Within r2SCAN+D4, the (001) surface plane of α-SrSi$_{2}$ (8.1 Å thick film) is found to have a computed electronic band gap of 0.0 eV. When bulk SrSi2 (SrSi2 type, P4332) is measured, the band gap is 0.04 eV (thermal gap from carrier density at 180-300 K, Hall carrier density). Within PBE0@PBE, the (11$\bar{2}$0) surface plane of LaCsNF (space group R3m, no. 160) (5.8 Å thick film) is found to have a computed electronic band gap of 2.1 eV. Within r²SCAN, hexagonal WSi$_{2}$ (remark: doubtful: the gap is so narrow that the bands may be crossed or inverted) is found to have a computed electronic band gap of 0.1 eV. Experiment gives WSi2 (hexagonal, P6222) a band gap of 0.4 eV (film, resistivity vs temperature). Within SCAN, β-SiC is found to have a computed electronic band gap of 1.7 eV. Experiment gives SiC (F-43m) a band gap of 2.2 eV (3C, 298 K). WTiN$_{2}$ (space group P$\bar{6}$m2, no. 187) was studied in PBEsol, where its computed electronic band gap equals 0.0 eV. Within HSE06, a sheet of LuNbS6 (space group Pm) (1 layer) is found to have a computed electronic band gap of 0.0 eV. A 2D sheet of ordered HfSe$_{1.5}$S$_{0.5}$ was studied in HSE03, where its computed electronic band gap equals 1.2 eV. Within rev-vdW-DF2, the (001) surface of B20 RuGe (space group P213) (4.9 Å film) is found to have a computed electronic band gap of 0.0 eV. Experimentally, bulk RuGe (B20 cubic, P213) has a band gap of 0.15 eV (ceramic, electrical resistivity).